- Na3Sr3Sb2Bi, film, in (10-10) orientation,, ca. 14 Å thick, in the ordered crystal's own setting: r²SCAN computed smallest direct gap 0.797 eV
- FrAuSe in Cmcm, no. 63, (100) slab, thickness t = 10.9 Å: sX-LDA computed smallest direct gap 1.869 eV
- CsLiSnCl6 in P312: SCAN+rVV10 computed smallest direct gap 3.664 eV
- SnTiO3 in P21/m, no. 11: HSE06 computed smallest direct gap 3.517 eV
- Mg2Cd3Te5 in C2, no. 5, (100) slab, thickness t = 20.4 Å: HSE03 computed smallest direct gap 1.538 eV; vs observed: Cd0.6Mg0.4Te (alloy, F-43m): band gap 2.35 eV (film, 5 K)
- PtSiS in Pca21, no. 29, (100) slab, thickness t = 11.5 Å: HSE06 (remark: doubtful: the k-points may have missed a band edge, or a crossing of bands) computed smallest direct gap 0.832 eV
- MgCdS2 in Pna21, no. 33: HSE12 computed smallest direct gap 3.665 eV
- In3GaP3Sb in Amm2, no. 38, (010) slab, thickness t = 16.7 Å: HSE06 computed smallest direct gap 0.765 eV